Calculated properties

formula & space group & case & lab value & method & remark & result \\
\hline
breithauptite (NiSb) & P63/mmc & - & - & LAK & - & density of states within about 0.4 eV of the Fermi energy 0.504 states/eV per atom \\
β-Si3N4 & P63/m & (0001) surface, 4.4 Å film & Si3N4 (phase not stated): mean surface energy 1.8 J/m² (clean powder) & rev-vdW-DF2 & doubtful: it includes the strain energy of another functional's geometry & E_surf 3.12 J/m2 \\
SrZn2Si2 & #44 & - & - & GGA-PBEsol & - & enthalpy of formation -0.28 eV/atom \\
HfSnS4 & #164 & Nb replacing Hf (Nb_Hf), 1 in 4 & - & PBE+D3(BJ) & doubtful & total magnetization of the cell 0.925 μB; largest single-site spin moment (m_max) 0.486 μB \\
(110)-oriented zinc blende aluminum nitride surface & - & 4.6 Å film & - & GGA-PBEsol & - & E_surf 2.53 J/m2 \\
alpha-cristobalite silica & - & B replacing Si (B_Si), 1 in 8 & - & GGA-PBEsol & - & total magnetization of the cell 1 μB; largest single-site spin moment (m_max) 0.252 μB \\
PbZnS2 & #166 & Bi replacing Pb (Bi_Pb), under -4.5% of biaxial strain in the (0001) plane (on the ordered crystal's own axes), 1 in 8 & - & rev-vdW-DF2 & - & unit cell dimension a 3.749 Å; cell length c 47.59 Å; mean dopant–neighbour distance over the 3 closest atoms 2.594 Å; relative change in mean atomic volume -0.746 % \\
antifluorite Na2S & Fm-3m & (110) surface, 7.0 Å film & - & GGA-PBEsol & doubtful: it includes the strain energy of another functional's geometry & E_surf 0.42 J/m2 \\
WSSe & #187 & neutral Se vacancy defect (Vac_Se), 24-atom cell & WSSe (P3m1): optical gap 1.84 eV (film, 1 layer, photoluminescence band centre) & rev-vdW-DF2 & - & theoretical widest gap in the density of states around EF 0.721 eV; theoretical E_LUMO − E_HOMO 0.721 eV \\
W2Si3Ge & Amm2 & (010) surface, 6.9 Å film & - & GGA-PBEsol & - & E_surf 2.35 J/m2 \\
(311)-oriented LiCd surface & #227 & 7.8 Å film & - & BLYP & - & E_vac − EF 3.21 eV \\
(110)-oriented B2 IrAl surface & - & 10.6 Å film & - & LDA & doubtful: it includes the strain energy of another functional's geometry & E_surf 2.17 J/m2 \\
thorium dioxide (ThO2) & #225 & F replacing O (F_O), 1 in 16 & - & r²SCAN & - & substitution energy 1.63 eV \\
yttrium tantalate (YTaO4) & #4 & - & - & GGA-PBEsol & - & mean Ta–neighbor distance (7 nearest neighbors) 2.058 Å \\
(10-10)-oriented WZ indium phosphide surface & - & 7.3 Å film & InP (F-43m): ionisation energy 5.75 eV & HSE03 & - & ionisation energy 5.48 eV \\
carbon (C) & #227 & substitutional Si atom (Si_C), 1 in 54 & undoped C (diamond, Fd-3m): band gap 5.47 eV (300 K) & PW91 & - & theoretical widest gap in the density of states around EF 3.824 eV; theoretical E_LUMO − E_HOMO 3.824 eV \\